Calculated properties

In the lab, unstrained Ag (P63/mmc) shows a volume of 17.81 Å³/atom (diffraction). SCC-DFTB (tight binding) gives 2H-silver (+0.5% uniaxial strain parallel to [0001]) a volume of 19.3 A^3/atom.